Simulation summary

beta-NbON by HSE06 => calculated lowest direct bandgap 2.92 eV, mass per unit volume 6.44 g/cm3, signed distance to the hull of all other phases (positive above) -24 meV/atom [experimental value: NbON (P21/c): band gap 2.1 eV (film)]
MgB2O4 (I-4) by HSE06 => calculated lowest direct bandgap 8.90 eV, mass per unit volume 3.16 g/cm3